CaIn₂O₄ (Cmcm, #63) was studied in DD-PBE0+SOC, where its calculated band gap equals 3.8 eV. Experimentally, CaIn2O4 (orthorhombic, Pnma) has a band gap of 3.88 eV (powder, diffuse reflectance).

AuCu₅ (P6̄2m, #189) (on the lattice of AuZn5) was studied in HISS+SOC, where its calculated band gap equals 0.0 eV.

Within r2SCANh, chalcopyrite CuInSe2 (I-42d) is found to have a calculated band gap of 0.6 eV. Measurements on it find a band gap of 1.02 eV (chalcopyrite, 300 K).

Within LDA, Ca2GeI6 (R-3m) (on the lattice of Sr2GeI6) is found to have a calculated band gap of 1.6 eV.